| compound | space group | system | lab value | method | remark | result |
|---|---|---|---|---|---|---|
| orthorhombic Ba<sub>2</sub>Lu<sub>2</sub>O<sub>5</sub> | Ima2 | - | - | r²SCAN | - | atomic volume 17.9 Å³/atom |
| C6N6O3 | P21 | at 2 GPa | - | PET-OMat-S+D3(BJ) (machine-learned potential) | - | atomic volume 11.6 Å³/atom |
| orthorhombic Ba<sub>2</sub>ZnAsSb | Cmc2<sub>1</sub> | - | - | r²SCAN | doubtful: the gap is so narrow that the bands may be inverted | average electron effective mass 0.57 mₑ |
| tetragonal ordered PbHf<sub>0.5</sub>Zr<sub>0.5</sub>O<sub>3</sub> | P4/mmm | - | - | r²SCAN | - | mass per unit volume 9.128 g cm⁻³; mean nearest-neighbour (NN) spacing 2.234 Å; unit-cell edge length a 4.140 Å; unit cell dimension c 8.282 Å; average nearest-neighbor distance at the 6-coordinate Zr site 2.076 Å |
| ZnCd3SeTe3 | Amm2 | - | - | r²SCAN | - | average electron effective mass 0.10 mₑ |
| hexagonal AuNi<sub>2</sub>Sn<sub>3</sub> | P6<sub>3</sub>/mmc | - | - | WC | - | D(E) averaged from about 0.4 eV below to about 0.4 eV above E<sub>F</sub> 0.451 states/eV per atom |
| NaIrS2 | P-3m1 | - | - | GGA-PBEsol | - | average electron effective mass 0.37 mₑ |
| romarchite (tin(II) oxide) | - | under uniaxial strain of +1.2% in the [110] direction | unstrained SnO (P4/nmm): smallest direct gap 2.27 eV | rVV10 | - | theoretical direct band gap 2.008 eV |
| tetragonal ZrTaNi<sub>2</sub>Ge<sub>4</sub> | P4mm | - | - | r²SCAN | - | mass per unit volume 9.160 g cm⁻³; mean nearest-neighbour (NN) spacing 2.532 Å; unit-cell edge length a 3.721 Å; unit cell dimension c 8.903 Å; average nearest-neighbor distance at the 12-coordinate Ta site 2.814 Å |
| tetragonal Ca<sub>2</sub>VO<sub>4</sub> | I4/mmm | same cell size and shape as Sr<sub>2</sub>VO<sub>4</sub> | - | r²SCAN | - | mean nearest-neighbour (NN) spacing 2.093 Å; average nearest-neighbor distance at the 9-coordinate Ca site 2.657 Å |
| orthorhombic BeZnSe<sub>2</sub> | Pmc2<sub>1</sub> | - | - | HSE | - | average electron effective mass 0.19 mₑ |
| Pb2CdSSe2 | I4mm | - | - | PET-MAD-S 1.6 (machine-learned potential) | - | formation energy -0.66 eV/atom |
| monoclinic Ti<sub>2</sub>Si<sub>2</sub>O<sub>7</sub> | C2/m | - | - | r²SCAN | doubtful: it relaxed to a cell whose proportions differ from the given one's by over 8% | largest local magnetic moment (spin contribution) 0.905 μB |
| monoclinic ordered Rb<sub>0.4</sub>Na<sub>0.6</sub>Br | C2/m | under uniaxial strain of -0.5% in the [001] direction | - | r²SCAN | - | unit-cell edge length a 15.71 Å; unit-cell parameter b 4.503 Å; unit cell dimension c 11.19 Å; mass per unit volume 3.272 g cm⁻³; mean nearest-neighbour (NN) spacing 2.997 Å; shortest center-to-vertex distance in the Na coordination polyhedron 2.840 Å |
| Hf5Fe4Au | P4/mmm | - | - | GGA-PBEsol | - | D(E) averaged from about 0.2 eV below to about 0.2 eV above E<sub>F</sub> 0.550 states/eV per atom |
| hexagonal W<sub>2</sub>Ir<sub>3</sub>Co<sub>3</sub> | P-6m2 | (11-20) biaxial strain, ε = -0.75% | - | GGA-PBEsol | - | net magnetic moment μ 0.16 μB/atom |
| tetragonal Cs<sub>2</sub>SnCl<sub>6</sub> (cesium chlorostannate) | I4/mmm | P4/mnc symmetry prior to optimization | Cs2SnCl6 (cubic vacancy-ordered double perovskite, Fm-3m): optical gap 3.97 eV (powder, UV-visible reflectance/absorption) | HSE06@PBE | - | theoretical energy band gap 4.03 eV |
| trigonal PtCu<sub>3</sub>Al<sub>6</sub> | P3m1 | (0001) biaxial strain, ε = +2.4% | - | DFT-LDA | - | theoretical energy band gap 0.00 eV |
| rhombohedral Mg<sub>2</sub>Be<sub>2</sub>ZnTe<sub>5</sub> | R3m | - | - | r²SCAN | - | mass per unit volume 5.563 g cm⁻³; mean nearest-neighbour (NN) spacing 2.792 Å; unit-cell edge length a 3.991 Å; unit cell dimension c 49.98 Å; average nearest-neighbor distance at the 6-coordinate Be site 2.745 Å |
| rhombohedral ordered PbS<sub>0.2</sub>Se<sub>0.6</sub>Te<sub>0.2</sub> | R3m | - | - | PET-OMat-S (machine-learned potential) | - | atomic volume 30.4 Å³/atom |
| orthorhombic Ba<sub>4</sub>YSbO<sub>8</sub> | Cmmm | - | - | GGA-PBEsol | - | theoretical direct band gap 3.310 eV |
| MnAl3 | P42/mnm | +1.6% biaxial strain in the (001) plane, other dimensions held | - | GGA-PBEsol | - | mean nearest-neighbour (NN) spacing 2.438 Å; shortest center-to-vertex distance in the Mn coordination polyhedron 2.437 Å; longest center-to-vertex distance in the Mn coordination polyhedron 2.505 Å |
| orthorhombic BaAgLiSe<sub>2</sub> | Cmme | - | - | GGA-PBEsol | - | Debye characteristic temperature from elastic data 217.5 K |
| D03 triiron aluminide | - | under uniaxial strain of +1.5% in the [110] direction | unstrained Fe3Al (Fm-3m): saturation moment per atom 1.3 μB | DFT-LDA | - | net magnetic moment μ 1.28 μB/atom |
| tetragonal GdNiP<sub>2</sub> | P4/nmm | - | - | r²SCAN | - | net magnetic moment μ 1.84 μB/atom |
| Zn8AlGa | C2/m | -0.5% biaxial strain in the (001) plane | - | HSE | doubtful: it relaxed to a cell whose proportions differ from the given one's by over 8% | D(E) averaged from about 0.2 eV below to about 0.2 eV above E<sub>F</sub> 0.244 states/eV per atom; ΔE vs. the undeformed cell 0.383 meV per atom; mean biaxial stress (tension positive) -0.698 GPa |
| AgGaTe2 | I4/mcm | - | - | DFT-LDA | - | D(E) averaged from about 0.2 eV below to about 0.2 eV above E<sub>F</sub> 0.199 states/eV per atom |
| monoclinic TiNb<sub>3</sub>Co<sub>2</sub>Si<sub>4</sub> | C2 | - | - | r²SCAN | - | compression modulus 211 GPa |
| cubic Li<sub>3</sub>BiO<sub>4</sub> | I-43m | - | - | HSE | - | theoretical energy band gap 2.87 eV |
| orthorhombic Mg<sub>4</sub>La<sub>2</sub>AuAg | Amm2 | Amm2 ordering, 44% unlike pairs | - | PET-OMat-S (machine-learned potential) | - | compression modulus 48 GPa |
| monoclinic NbMn<sub>2</sub>Te<sub>6</sub> | C2/m | (010) biaxial strain, ε = +0.8% | - | HSE | - | theoretical energy band gap 0.00 eV |
| L12 TiIr<sub>3</sub> | - | 2 GPa | - | PET-OMAD-S (machine-learned potential) | - | Voigt–Reuss–Hill shear modulus 187.1 GPa; VRH Young's modulus 466.5 GPa; C<sub>11</sub> 482.5 GPa; C<sub>12</sub> 219.2 GPa; C<sub>44</sub> 236.8 GPa; Poisson's ratio (Voigt–Reuss–Hill average) 0.247 |